PBE predicts that NaCrMoS$_4$ (sodium chromium molybdenum sulfide) (P2/m) (remark: doubtful) has an atomic volume of 20.0 Å^3/atom. LDA gives PbSiF$_6$ (lead fluorosilicate) (R$\bar{3}$) (remark: doubtful) a hole effective mass m$_h$* harmonically averaged over directions of 4.315 m₀. Measurements on PdF2 (P42/mnm) find a volume of 13.87 Å³/atom (diffraction). MACE-MPA-0 (machine-learned potential) predicts that tetragonal palladium(II) fluoride has an atomic volume of 14.6 Å^3/atom. In experiments on SiC (6H, P63mc), the hole mass is 1 m_e. PBE gives 2H-silicon carbide (P6$_3$mc) a hole effective mass m$_h$* harmonically averaged over directions of 0.726 m₀. PET-OMat-S (machine-learned potential) predicts that B$_3$AlN$_2$P$_2$ (P3m1) has a Voigt–Reuss–Hill shear modulus of 97.78 GPa, a Hill-averaged Young's modulus of 246.6 GPa, an elastic modulus C$_{11}$ of 317.5 GPa, an elastic modulus C$_{12}$ of 115.2 GPa, an elastic modulus C$_{13}$ of 60.17 GPa and an elastic modulus C$_{33}$ of 444.5 GPa. PBEsol gives WVN$_2$ (tungsten vanadium nitride) (P4/mmm) (under 2.5 GPa pressure) a lattice parameter a of 2.980 Å, a c-axis length of 4.175 Å, a D$_{calc}$ of 11.77 g/cm^3, an avg. NN distance r$_{NN}$ of 2.087 Å and a W-site bond length averaged over the 6 nearest neighbours of 2.101 Å. PET-MAD-S 1.6 (machine-learned potential) predicts that B$_3$PAs$_2$ (Imm2) has an atomic volume of 13.0 Å^3/atom. r2SCAN gives Al$_3$As$_2$Sb (P3m1) ((0001) in-plane biaxial strain of +1%) a CBM effective mass of 0.21 m₀.